DFT results

Crystal  Symmetry  Functional  Theoretical band gap [eV]  experiment
Ga₂ZnSiAs₄  I4̄, no. 82  DD-RSH-CAM with spin-orbit coupling  1.31  -
Ti₂B₂O₇  C2/m, no. 12  DD-r2SCANH  4.06  -
Pt₄Zr₃Sb₄  Pc, no. 7  DFT (r2SCAN)  0.95  -
AlAg₂BO₄  Pc, no. 7  DFT (r2SCAN)  1.33  -
CuIn5S8  F-43m  hybrid DFT (HSE06)  1.15  CuIn5S8 (alloy, Fd-3m): band gap 1.28 eV (300 K, photoresponse edge of a surface barrier)
SnInCuGeAs₄  I4̄, no. 82  HSE06 with spin-orbit coupling  0.25  -
Mo₂HfO₆  R32, no. 155  DFT (r2SCAN)  0.00  -
Ti₂Zr₂Fe₃Li₂Na₃O₁₅  P321, no. 150  hybrid DFT (HSE06)  3.17  -